Simulation summary

NaBa3SbO6 [R-3c, no. 167] | an estimate of Ce³⁺'s light (r2SCAN+U ΔSCF and a learned potential's force constants) | estimated Ce³⁺ Stokes shift: 0.33 eV | estimated FWHM of each of the two Ce³⁺ emission bands at room temperature: 231 meV
Ca4AsCl5 [C2/m, no. 12] | an estimate of Ce³⁺'s light (r2SCAN+U ΔSCF and a learned potential's force constants) | estimated Ce³⁺ Stokes shift: 0.13 eV | estimated FWHM of each of the two Ce³⁺ emission bands at room temperature: 140 meV
KYSiS4 [P2_1, no. 4] | an estimate of Ce³⁺'s light (PBEsol ΔSCF and a learned potential's force constants) | estimated Ce³⁺ Stokes shift: 0.28 eV | estimated FWHM of each of the two Ce³⁺ emission bands at room temperature: 211 meV
SrB2O4 [Pbcn, no. 60] | an estimate of Ce³⁺'s light (r2SCAN+U ΔSCF and a learned potential's force constants) | estimated Ce³⁺ Stokes shift: 0.08 eV | estimated FWHM of each of the two Ce³⁺ emission bands at room temperature: 122 meV
Rb2Ba3I8 [C2/m, no. 12] | an estimate of Ce³⁺'s light (PBEsol ΔSCF and a learned potential's force constants) | estimated Ce³⁺ Stokes shift: 0.23 eV | estimated FWHM of each of the two Ce³⁺ emission bands at room temperature: 183 meV
Ca7NbSi4O17F [Pc, no. 7] | an estimate of Ce³⁺'s light (r2SCAN+U ΔSCF and a learned potential's force constants) | estimated Ce³⁺ Stokes shift: 0.95 eV | estimated FWHM of each of the two Ce³⁺ emission bands at room temperature: 416 meV
Ba2CaTeO6 [Fm-3m] | an estimate of Ce³⁺'s light (r2SCAN+U ΔSCF and a learned potential's force constants) | estimated Ce³⁺ Stokes shift: 0.32 eV | estimated FWHM of each of the two Ce³⁺ emission bands at room temperature: 274 meV
BaLaAlO4 [P2_12_12_1, no. 19] | an estimate of Ce³⁺'s light (PBEsol ΔSCF and a learned potential's force constants) | estimated Ce³⁺ Stokes shift: 0.27 eV | estimated FWHM of each of the two Ce³⁺ emission bands at room temperature: 211 meV